Computed values

Au2 Th1 [#191], external pressure of 6 GPa | SevenNet-0 (machine-learned potential) | cell volume per atom: 21.8 A^3/atom [measured: Au2 Th1 (P6/mmm) at ambient pressure: volume = 22.06 Å³/atom (diffraction)]
Mo3 S8 V1 [#44] | r²SCAN+D3(BJ) | density of electronic states g(E) within roughly 0.4 eV on either side of the Fermi level: 0.226 states/eV per atom
Al6 As5 P1 [#8] | DFT-LDA (remark: doubtful: it includes the strain energy of another functional's geometry) | formation energy: -0.52 eV per atom
Bi1 In1 Se3, sheet, under an in-plane biaxial strain of -0.8% | GGA-PBE | strain energy: 1.029 meV/atom | average in-plane stress σ2D (+ tensile, − compressive): -0.721 N/m
Cd1 S2 Zn1 [#156], fixed CdZnSe₂ cell | PBE0 | theoretical energy gap: 2.59 eV
Mn2 Ni1 S2 Se1 [#156], (112̄0) in-plane biaxial strain of +1% | PET-OMat-S (machine-learned potential) | cell volume per atom: 15.8 A^3/atom
Hf5 S6 Se4 [#8], (001) in-plane biaxial strain of -2% | r2SCAN meta-GGA | hole effective mass mh* harmonically averaged over directions: 0.296 m₀
InAl3O6 [R3], +2.4% biaxial strain in the (0001) plane | GGA-PBEsol | theoretical energy gap: 3.27 eV
elpasolite Rb₂KVF₆, -3.6% [111] uniaxial strain, lateral dimensions fixed | GGA-PBE | total magnetic moment per atom: 0.20 μB per atom
Ga3B3N4As2 [P3m1], on the lattice of Ga3B3N4P2 | rev-vdW-DF2 | mean distance to the closest neighbouring atom: 1.915 Å | mean radius of the first coordination shell around the arsenic site: 2.723 Å
WAlN2 [P3m1], -1.2% biaxial strain in the (0001) plane | r2SCAN meta-GGA | density of electronic states g(E) within roughly 0.2 eV on either side of the Fermi level: 0.641 states/eV per atom | mean Fermi velocity ⟨vF⟩: 2.437 10⁵ m/s | strain energy: 5.089 meV/atom | average in-plane stress (tensile positive): -6.250 GPa
Al1 As1 Bi1 Ga1 [#24], (001) in-plane biaxial strain of +2% | MACE-MPA-0 (machine-learned potential) | cell volume per atom: 28.5 A^3/atom